First-principles data

We ran PET-MAD-S 1.6 (machine-learned potential) on In₄P₃As [#156] (uniaxial strain ε = +2.4% along [0001]) and found that its cell volume per atom is 26.7 Å^3/atom.

We ran BEEF-vdW on intermetallic Y₂ScRh₃ [#123] and found that its cell volume per atom is 19.3 Å^3/atom.

When fluorite-type NiSi₂ is calculated with r2SCAN+rVV10, the cell volume per atom is 12.9 Å^3/atom. Measurements on it find a volume of 13.17 Å³/atom (diffraction).

When SbN2F5 [Immm] is calculated with HSE06+D3(BJ), the cell volume per atom is 17.5 Å^3/atom.

When the scandium yttrium aluminum oxide Sc₂YAlO₆ [#148] is calculated with GGA-PBEsol, the cell volume per atom is 11.7 Å^3/atom.

We ran r2SCAN+rVV10 on intermetallic Ni₂AuGa [#123] (biaxially strained by +2.4% in the (001) plane) and found that its cell volume per atom is 13.0 Å^3/atom.

When the lutetium silver gallium sulfide LuAg₂GaS₄ [#82] is calculated with PET-OMat-S (machine-learned potential), the cell volume per atom is 24.1 Å^3/atom.

When PbSH2 [Cm] is calculated with LDA, the cell volume per atom is 18.5 Å^3/atom.